DFT results

Task: estimate the r2SCAN+rVV10 result for BaAs2F8 (C2/m).
Answer: volume 14.6 Å³/atom

Task: estimate the r²SCAN result for PdNaIO6 (P-31c, trigonal).
Answer: volume 13.0 Å³/atom

Task: estimate the r²SCAN result for NpPbBO6 (C2, monoclinic).
Answer: volume 13.5 Å³/atom

Task: estimate the r²SCAN result for Y7La3 (C2/m, monoclinic).
Answer: volume 34.6 Å³/atom

Q: What does r²SCAN give for CuTiSi (Pnma, orthorhombic)?
A: The volume is 13.6 Å³/atom.

Q: What does r²SCAN give for Y6SiS4 (Cmcm, orthorhombic)?
A: The volume is 22.7 Å³/atom.

Q: What does r²SCAN give for MnCu2Se4 (Imma, orthorhombic)?
A: The volume is 19.8 Å³/atom.

Q: What does r²SCAN give for GaRh5Mg6 (Immm, orthorhombic)?
A: The volume is 15.1 Å³/atom.

Task: estimate the r2SCAN+rVV10 result for GaTl5I6 (C2/m, monoclinic).
Answer: volume 40.7 Å³/atom

Task: estimate the r²SCAN result for Pt2MgK2O6 (C2/m, monoclinic).
Answer: volume 13.8 Å³/atom

Q: What does r²SCAN give for Zr2HfSc3N6 (C2/m, monoclinic)?
A: The volume is 11.6 Å³/atom.

Task: estimate the r²SCAN result for Zn17ScCa (R3m, rhombohedral).
Answer: volume 15.3 Å³/atom

Q: What does r2SCAN+rVV10 give for ThCa6Te8 (Fm-3m, cubic)?
A: The volume is 34.0 Å³/atom.

Task: estimate the r2SCAN+rVV10 result for InY2CsS4 (P-6m2, hexagonal).
Answer: volume 26.9 Å³/atom

Q: What does r²SCAN give for GaLaBaO4 (P21/m, monoclinic)?
A: The volume is 17.1 Å³/atom.
In the lab, GaLaBaO4 (P212121) shows a volume of 15.42 Å³/atom (diffraction).

Task: estimate the r²SCAN result for CaNi4Ir2 (I4/mmm).
Answer: volume 13.7 Å³/atom

Task: estimate the r²SCAN result for Mo2GdNaO8 (I-4, tetragonal).
Answer: volume 12.9 Å³/atom

Task: estimate the r2SCAN+rVV10 result for Sn2MgAgTe4 (P2/m, monoclinic).
Answer: volume 28.1 Å³/atom

Q: What does r2SCAN+U+rVV10 give for MnPbNaBr5 (C2/c, monoclinic)?
A: The volume is 33.9 Å³/atom.

Q: What does r²SCAN give for SnAu6Ag (Amm2, orthorhombic)?
A: The volume is 18.2 Å³/atom.

Q: What does r²SCAN give for Sn3Ni7 (C2/m, monoclinic)?
A: The volume is 13.2 Å³/atom.

Q: What does r2SCAN+rVV10 give for C9H3Cl3O3 (P212121, orthorhombic)?
A: The volume is 13.6 Å³/atom.

Q: What does r2SCAN+U give for spinel zinc manganite?
A: The volume is 10.8 Å³/atom.
Measurements on it find a volume of 10.80 Å³/atom (diffraction).

Task: estimate the r2SCAN+rVV10 result for Tl2KSbCl6 (R3, rhombohedral).
Answer: volume 31.2 Å³/atom